Computed values

AgNaIBr (R3m) was studied in PET-MAD-S 1.6 (machine-learned potential), where its ΔH_f equals -1.10 eV atom⁻¹.
ordered Nb₀.₈Ta₀.₂N (I4/mmm) was studied in LDA (remark: doubtful: it includes the strain energy of another functional's geometry), where its ΔH_f equals -1.39 eV atom⁻¹.
Heusler AlFe₂V was studied in PBE, where its ΔH_f equals -0.42 eV atom⁻¹.
Bi3SbTe6 (R3m) was studied in revPBE+D3(BJ) (remark: doubtful: it includes the strain energy of another functional's geometry), where its ΔH_f equals -0.20 eV atom⁻¹.
BiSnSbTe₄ (R3m) was studied in PET-MAD-S 1.6 (machine-learned potential) (remark: doubtful: it includes the strain energy of another functional's geometry), where its ΔH_f equals -0.22 eV atom⁻¹.
Within MACE-MPA-0 (machine-learned potential), NbYPb₂O₆ (Fm-3m) is found to have a ΔH_f of -2.33 eV atom⁻¹.
Within PBEsol, CaMnSi (P4/nmm) is found to have a ΔH_f of -0.37 eV atom⁻¹.
Within SevenNet-0 (machine-learned potential), NbTiHf₂N₄ (Cmmm) is found to have a ΔH_f of -1.59 eV atom⁻¹.
Within r2SCAN, B2 RuTi (Pm-3m) is found to have a ΔH_f of -0.85 eV atom⁻¹. When it is measured, the formation enthalpy is -154 kJ/mol (calorimetry).
Within PBEsol, SnSi₂GeSe₈ (P2) is found to have a ΔH_f of -0.30 eV atom⁻¹.
Within PBE, Li2TaVO6 (R3) is found to have a ΔH_f of -2.50 eV atom⁻¹.
VTi₄C₅ (R-3m) was studied in PBE, where its ΔH_f equals -0.82 eV atom⁻¹.
Within PBE, MnNi6Al (P4/mmm) is found to have a ΔH_f of -0.28 eV atom⁻¹.
Within PBE, AlGaInAs₃ (P3m1) is found to have a ΔH_f of -0.33 eV atom⁻¹.
Within PBEsol, Sn₃CuNi (P3m1) (remark: doubtful: it includes the strain energy of another functional's geometry) is found to have a ΔH_f of -0.01 eV atom⁻¹.
Within PBEsol, ZrGeO4 (R-3m) is found to have a ΔH_f of -2.45 eV atom⁻¹.
Within MACE-MPA-0 (machine-learned potential), Pt₂Co₃ (C2/m) is found to have a ΔH_f of -0.07 eV atom⁻¹.
MnPb₂O₄ (Fmmm) was studied in PBEsol, where its ΔH_f equals -1.39 eV atom⁻¹.
Within r²SCAN+SOC, Pb₃SiGe₄ (P3m1) (remark: doubtful: it includes the strain energy of another functional's geometry) is found to have a ΔH_f of 0.25 eV atom⁻¹.
In₆Fe₆Pr (Immm) was studied in PBE, where its ΔH_f equals 0.00 eV atom⁻¹.
Within PBEsol, PtRuIr₂Si₈ (Pmm2) (remark: doubtful: it includes the strain energy of another functional's geometry) is found to have a ΔH_f of -0.51 eV atom⁻¹.
Within PET-OMat-S+D3(BJ) (machine-learned potential), AlSc₅N₆ (P4/mmm) is found to have a ΔH_f of -1.95 eV atom⁻¹.
Within PBE, cubic perovskite HfPbO₃ (starting symmetry: Pmmm) is found to have a ΔH_f of -2.47 eV atom⁻¹.
CoNiSi4 (Imma) was studied in PBEsol (remark: doubtful: it includes the strain energy of another functional's geometry), where its ΔH_f equals -0.55 eV atom⁻¹.
ordered Bi₂Se₀.₇₅S₀.₂₅ (P3m1) was studied in rVV10, where its ΔH_f equals -0.18 eV atom⁻¹.
Within r2SCAN, ordered Ba₀.₅Ca₀.₅H₂ (Pmn2₁) is found to have a ΔH_f of -0.60 eV atom⁻¹.
W₂VKO₈ (Imma) was studied in PBE+U, where its ΔH_f equals -2.30 eV atom⁻¹.
Sn₂Cu₅Ag (Pm) was studied in LDA (remark: doubtful: it includes the strain energy of another functional's geometry), where its ΔH_f equals 0.02 eV atom⁻¹.
Within revPBE+D3(BJ), BiSb2Te3 (P3m1) (remark: doubtful: it includes the strain energy of another functional's geometry) is found to have a ΔH_f of -0.14 eV atom⁻¹.
In₂AgGe₂ (I4₁/amd) was studied in PBE, where its ΔH_f equals 0.17 eV atom⁻¹.
Al₃As₂Sb (I-4m2) was studied in PBE+D3(BJ) (remark: doubtful: it includes the strain energy of another functional's geometry), where its ΔH_f equals -0.30 eV atom⁻¹.
Within PBE, Pd₂KAs₂ (P4/mmm) is found to have a ΔH_f of -0.40 eV atom⁻¹.